Computed values

Within DFT (PBEsol), SrZnF₄ (Cmcm) is found to have a volume of 14.2 Å3/atom. Experiment gives SrZnF4 (I41/a) a volume of 14.42 Å³/atom (diffraction).

Within r2SCAN meta-GGA, SrLa2Se2F4 (I4/mmm) is found to have a formation energy of -3.66 eV/atom.

Within DFT (PBEsol), Fe₅Al₄Si (P4/mmm) is found to have a unit cell dimension a of 2.812 Å, a lattice parameter c of 14.18 Å, a ρ_calc of 6.149 g/cm3 and an average distance from each atom to its closest neighbor of 2.428 Å.

NbGa (Pnma) was studied in DFT (PBEsol), where its computed band-gap energy equals 0.00 eV.